PET-OMat-S+D3(BJ) (machine-learned potential) gives AgGaTeS (I2₁2₁2₁, orthorhombic) (remark: without LO-TO splitting) a top optical phonon of 316 cm⁻¹. MS2 gives Zr₂GeC MAX phase a density of states within about 0.2 eV of the Fermi level of 0.358 states/eV per atom. DFT-HSE06 predicts that CaF2-type PtAl₂ (+1% axial strain in the [111] direction) has a density of states within about 0.2 eV of the Fermi level of 0.320 states/eV per atom, a mean Fermi velocity of 12.24 10⁵ m/s, an energy relative to the unstrained cell of 0.984 meV/atom and a uniaxial stress, positive in tension of 1.428 GPa. DFT-HSE06 predicts that CaZrPI (R3m, rhombohedral) (remark: doubtful: it includes the strain energy of another functional's geometry) has an energy of formation of -1.2 eV per atom. r²SCAN+D3(BJ) gives Hf3S5Te (P31m) a mean electron mass of 0.59 electron masses. DFT-PBEsol gives ErCoC (P42/mmc) (-1.6% uniaxial strain along [100]) a net moment of 1.0 μB per atom. WC gives the vanadium platinum silicide VPt₄Si₅ (P3m1, trigonal) a density of states within about 0.2 eV of the Fermi level of 0.393 states/eV per atom. In experiments on Sc2Te3 (Fddd) at ambient pressure, the volume is 29.41 Å³/atom (298 K, diffraction). PET-OMAD-S (machine-learned potential) predicts that the scandium telluride Sc₂Te₃ (Fddd, orthorhombic) (under 1.5 GPa) has a volume of 27 Å³ per atom.